Calculated properties

CuAu-ordered AlGaAs2 in P-4m2 | PBE (remark: without LO-TO splitting) | ω_max(Γ): 358 cm-1
SiC in R3̄m | MEAM (force field) (remark: without LO-TO splitting) | ω_max(Γ): 1522 cm-1; vs measured: SiC (3-layer polytype, F-43m): highest zone-centre phonon = 795 cm⁻¹ (Raman)